First-principles data

Formula; Space group; System; Functional; Remark; Highest Γ-point phonon frequency [1/cm]; lab value
KMgScN2; P-4m2, #115; +2.4% strain along the [001] axis, no transverse cell relaxation; AM05; without LO-TO splitting; 502; -
K5Cl4I; R-3m; -; GGA-PBEsol; without LO-TO splitting; 189; -
CsCl-type AuZn; -; -; PBE+D3(BJ); without LO-TO splitting; 159; -
HfTaSi2; Pmmm, #47; -; MACE-MPA-0 (machine-learned potential); without LO-TO splitting; 363; -
ZrTi2N3; P-3m1, #164; -; DFT-LDA; without LO-TO splitting; 609; -
ScAl3C3; P6_3/mmc, #194; -; BLYP; without LO-TO splitting; 760; -
tetradymite-type Sb2SeTe2; -; (0001)-plane biaxial strain: +1.6%, cell clamped out of plane; PBE+D3(BJ); without LO-TO splitting; 174; unstrained Sb2SeTe2 (rhombohedral tetradymite-type, R-3m): highest zone-centre phonon = 168 cm⁻¹ (300 K, polarised micro-Raman)
NbSi3C2Ge2; Amm2, #38; -; PET-OMat-S (machine-learned potential); "doubtful: it relaxed to a cell whose proportions differ from the given one's by over 8%; without LO-TO splitting"; 793; -
ordered Mg0.5Zn0.5Se; P3m1, #156; -; SevenNet-0 (machine-learned potential); without LO-TO splitting; 292; -
Ni2NH; P-4m2, #115; -; PET-OMAD-S (machine-learned potential); without LO-TO splitting; 1440; -
cristobalite-type BPO4; I-4, #82; -; SevenNet-0 (machine-learned potential); without LO-TO splitting; 1089; -
ordered Hg0.75Zn0.25Te; P-4m2, #115; (001)-plane biaxial strain: +2.4%, cell clamped out of plane; PET-OMAD-S (machine-learned potential); without LO-TO splitting; 161; -
HgSiSb2; P4/mmm, #123; -; MACE-MPA-0 (machine-learned potential); without LO-TO splitting; 135; -
ordered Cs0.5Rb0.5PbBr3; P4/mmm, #123; -; PET-MAD-S 1.6 (machine-learned potential); without LO-TO splitting; 164; -
alpha-Zr2N2S; -; -1.2% equibiaxial strain in (11-20); PET-OMat-S+D3(BJ) (machine-learned potential); without LO-TO splitting; 597; -
ordered Zr0.8Ti0.2O2; Immm, #71; -; rigid-ion Morse (force field); without LO-TO splitting; 899; -
FeSi-type OsSi; -; -; PET-OMat-S (machine-learned potential); without LO-TO splitting; 469; -
InGaS2; P-3m1; on the lattice of InGaSe2; PBE+D3(BJ); without LO-TO splitting; 290; -
orthorhombic tridymite (SiO2); C222_1, #20; -2% equibiaxial strain in (001); BKS (force field); without LO-TO splitting; 1258; unstrained SiO2 (rutile (stishovite), P42/mnm): highest zone-centre phonon = 967 cm⁻¹ (Raman scattering)
Ca4AlBi; P4mm, #99; -; GGA-PBE; without LO-TO splitting; 211; -
Ga2Al2PSb3; Pm; -; r²SCAN; without LO-TO splitting; 401; -
ZrGe2SiO8; Cmmm, #65; -0.8% equibiaxial strain in (001); GGA-PBEsol; without LO-TO splitting; 858; -
VTe2; -; ultrathin sheet, same cell size and shape as MoTe2; GGA-PBEsol; without LO-TO splitting; 305; -
ordered GeZr0.5Ti0.5O3; P4mm, #99; -; GGA-PBE; without LO-TO splitting; 827; -